With DFT (PBEsol), we obtain for IrPt$_5$ (C2/m, No. 12) (at a pressure of 12 GPa) a volume of 14.3 Å³ per atom. Calculations on AgSbF4 (P4/mmm) with PET-MAD-S 1.6+D3(BJ) (machine-learned potential) yield a volume of 14.4 Å³ per atom. Calculations on Y$_3$Rh$_2$CuIn$_3$ (P-62m, No. 189) with PET-OMAD-S (machine-learned potential) yield a volume of 20.3 Å³ per atom. Calculations on Y$_2$ZrIr$_3$ (P4/mmm, No. 123) (under biaxial strain of -2% in the (001) plane) with PET-MAD-S 1.6 (machine-learned potential) yield a volume of 19.0 Å³ per atom. With DFT (PBEsol), we obtain for RbRh$_3$O$_6$ (C2/m, No. 12) a volume of 15.7 Å³ per atom. With MEAM (force field), we obtain for Ti$_7$Ni (I4/mmm, No. 139) (remark: doubtful: it relaxed to a cell whose proportions differ from the given one's by over 8%) a volume of 16.6 Å³ per atom. With PET-MAD-S 1.6 (machine-learned potential), we obtain for K$_3$RbZnP$_2$ (R3m, No. 160) a volume of 35.2 Å³ per atom. With OFR2, we obtain for Ti$_2$Ir$_2$Co$_2$CdGa (P-4m2, No. 115) a volume of 13.8 Å³ per atom. With DFT (PBEsol), we obtain for ScMn$_6$Al$_2$Ge$_4$ (P-6m2, No. 187) (spin polarization neglected) a volume of 13.0 Å³ per atom. Calculations on MgCuGaTe$_3$ (Cm, No. 8) with PET-OMat-S+D3(BJ) (machine-learned potential) yield a volume of 28.9 Å³ per atom. With DFT-LDA, we obtain for rosiaite-type PbSb$_2$O$_6$ (-0.75% uniaxial deformation along [1-100]) a volume of 14.6 Å³ per atom. Experiment gives unstrained PbSb2O6 (P-31m) a volume of 14.54 Å³/atom (diffraction). With PET-OMat-S (machine-learned potential), we obtain for Pd9NiIn2 (P4/mmm) a volume of 15.7 Å³ per atom. Calculations on TaNb$_3$C$_4$ (P2$_1$/m, No. 11) (at a pressure of 3 GPa) with PET-OMat-S (machine-learned potential) yield a volume of 11.3 Å³ per atom. Calculations on C$_6$H$_9$N$_3$S$_2$ (P2$_1$, No. 4) with HSE06+D3 yield a volume of 11.9 Å³ per atom. With r2SCAN meta-GGA, we obtain for MoFe$_3$B$_4$ (Cm, No. 8) a volume of 8.9 Å³ per atom. Calculations on Heusler MnCo$_2$Sn with r2SCAN meta-GGA yield a volume of 13.2 Å³ per atom. As measured, it has a volume of 13.57 Å³/atom (diffraction). Calculations on Ru$_2$PtNiAl$_4$ (P4mm, No. 99) with HSE06 hybrid DFT yield a volume of 13.1 Å³ per atom. Calculations on Eu$_6$Pt$_2$Au (P-31m, No. 162) with PET-OMat-S (machine-learned potential) yield a volume of 35.7 Å³ per atom. Calculations on WMo$_2$CrC$_4$ (Amm2, No. 38) with r2SCAN meta-GGA yield a volume of 9.9 Å³ per atom. Calculations on PtS (P4$_2$/m, No. 84) (under biaxial strain of -1% in the (100) plane) with PET-OMAD-S (machine-learned potential) yield a volume of 16.7 Å³ per atom. When unstrained PtS (P42/mmc) is measured, the volume is 18.36 Å³/atom (diffraction). With PET-OMat-S (machine-learned potential), we obtain for Nb$_3$Sb$_2$ (R-3m, No. 166) (at a pressure of 4 GPa) a volume of 20.9 Å³ per atom. With SevenNet-l3i5 (machine-learned potential), we obtain for CaBi$_2$TiO$_6$ (P-6m2, No. 187) a volume of 15.4 Å³ per atom. Calculations on BaCrMoO6 (Cm) with MACE-MPA-0 (machine-learned potential) (remark: doubtful: it relaxed to a cell whose proportions differ from the given one's by over 8%) yield a volume of 19.9 Å³ per atom. With DFT-LDA, we obtain for TeAs$_2$ (P-3m1, No. 164) (at a pressure of 0.5 GPa) a volume of 24.1 Å³ per atom. With DFT (PBEsol), we obtain for NaYAg$_2$Cl$_6$ (R3, No. 146) (at a pressure of 6 GPa) (remark: doubtful: it relaxed to a cell whose proportions differ from the given one's by over 8%) a volume of 21.3 Å³ per atom. With HSE06 hybrid DFT, we obtain for CuCo (Pmma, No. 51) (remark: doubtful) a volume of 12.2 Å³ per atom. Calculations on SnGeSi6 (I-4) with DFT (PBEsol) yield a volume of 21.9 Å³ per atom. With BEEF-vdW, we obtain for SrTa$_2$O$_6$ (C2/m, No. 12) (under biaxial strain of +1.5% in the (100) plane) a volume of 15.6 Å³ per atom. Experiment gives unstrained SrTa2O6 (Pnma) a volume of 13.12 Å³/atom (diffraction). Calculations on SrY$_2$S$_3$ (P-3m1, No. 164) (P3m1 ordered phase, 17% dissimilar pairs) with r2SCAN meta-GGA yield a volume of 22.9 Å³ per atom. Calculations on BaCa4Bi2O2 (Pmm2) with r2SCAN meta-GGA yield a volume of 26.5 Å³ per atom. Calculations on In$_2$MnZnF$_6$ (Fm-3m, No. 225) with r2SCAN meta-GGA yield a volume of 14.5 Å³ per atom. Calculations on CaNi4O8 (R-3m) with r2SCAN meta-GGA yield a volume of 11.9 Å³ per atom.